When SrTiO3 [R3m] is calculated with HSEsol, the calculated Eg (direct) is 4.070 eV. As measured, SrTiO3 (Pm-3m) has a smallest direct gap of 3.85 eV (spectroscopic ellipsometry at room temperature).
We ran GLLB-SC on Hf2GeSiO8 [I-4] and found that its calculated Eg (direct) is 7.564 eV.
We ran HSE06@PBE on ordered Ge₁.₅Si₁.₅N₄ [Imm2] ((001) plane strained biaxially by +1%) and found that its calculated Eg (direct) is 3.229 eV.
When CdAl₂Te₄ (cadmium aluminum telluride) [Fd-3m] is calculated with HSE06@PBE, the calculated Eg (direct) is 1.451 eV.
When wurtzite CuH ((10-10) plane strained biaxially by +1%) is calculated with GW (G0W0 from PBEsol), the calculated Eg (direct) is 1.735 eV.
When ordered CaZr₀.₅Ti₀.₅O₃ [I4/m] (at the lattice parameters of Sr₂ZrTiO₆) is calculated with DFT-HSE06, the calculated Eg (direct) is 4.214 eV.
We ran TPSS on ordered In₀.₅Ga₀.₂₅Al₀.₂₅P [R3m] (uniaxial [11-20] strain of +2.4%) and found that its calculated Eg (direct) is 0.818 eV.
When a two-dimensional crystal of W₂MoTe₆ (tungsten molybdenum telluride) is calculated with DFT-PBE, the calculated Eg (direct) is 1.185 eV.
When NaBH₈O₇ [P-1] is calculated with vdW-DF-C09, the calculated Eg (direct) is 3.902 eV.
We ran PBE0@PBE on Ge₂SbAsTe₅ [P3m1] ((0001) plane strained biaxially by +0.5%) (remark: doubtful: the step to a band edge, which was taken from another method's bands, may not hold here) and found that its calculated Eg (direct) is 0.995 eV.
We ran GW (G0W0 from PBE) on GaSc₃O₆ (gallium scandium oxide) [R3] and found that its calculated Eg (direct) is 6.589 eV.
We ran HSE06@PBE on AsF₅ [I4/m] ((001) plane strained biaxially by +0.5%) and found that its calculated Eg (direct) is 5.896 eV.
We ran DFT-PBEsol on K₄CdP₂ (potassium cadmium phosphide) [R-3m] (uniaxial strain ∥ [11-20]: +1.6%, transverse dimensions constant) and found that its calculated Eg (direct) is 0.924 eV.
When Sc3GaAl2N6 [Cm] is calculated with DFT-PBEsol, the calculated Eg (direct) is 2.796 eV.
We ran HSE06@PBE on Ta₂Mo₂O₁₁ (tantalum molybdenum oxide) [R-3m] and found that its calculated Eg (direct) is 4.365 eV.
We ran HSE06@PBE on ordered Cd₀.₅Zn₀.₅Sn₀.₅Ge₀.₅O₃ [R3] (+3.6% shear deformation between [0001] and [1-100]) and found that its calculated Eg (direct) is 3.332 eV.
We ran DFT-r2SCAN on rock-salt SnTe [Fm-3m] (remark: doubtful: the gap is so narrow that the bands may be crossed or inverted) and found that its calculated Eg (direct) is 0.141 eV. Experimentally, SnTe (Fm-3m) has a band gap of 0.3 eV (NaCl type).
We ran DFT-PBE on K2CdSe2O6 [R-3m] (+1% biaxial strain in the (0001) plane, other dimensions held) and found that its calculated Eg (direct) is 3.584 eV.
When a two-dimensional crystal of ordered Sn₀.₅Ge₀.₅Bi₂Te₄ is calculated with HSE06@PBE, the calculated Eg (direct) is 0.790 eV.
We ran vdW-DF on AgI (silver iodide) [F-43m] and found that its calculated Eg (direct) is 1.544 eV. Experimentally, it has a band gap of 2.8 eV (zincblende).
When ZnSiN₂ [P3m1] (uniaxial [0001] strain of -1%) is calculated with HSE06@PBE, the calculated Eg (direct) is 2.259 eV.
When Al2O3 [R3m] (+1.5% biaxial strain in the (0001) plane, other dimensions held) is calculated with DFT-r2SCAN, the calculated Eg (direct) is 4.735 eV. As measured, unstrained Al2O3 (α, R-3c) has a band gap of 8.8 eV (direct).
When ZrSn₃S₈ (zirconium tin sulfide) [R-3m] (uniaxial strain ∥ [0001]: +3.6%, transverse dimensions constant) is calculated with DFT-PBEsol, the calculated Eg (direct) is 0.561 eV.
When GeSiN₂O [Cm] is calculated with DFT-PBEsol, the calculated Eg (direct) is 3.443 eV.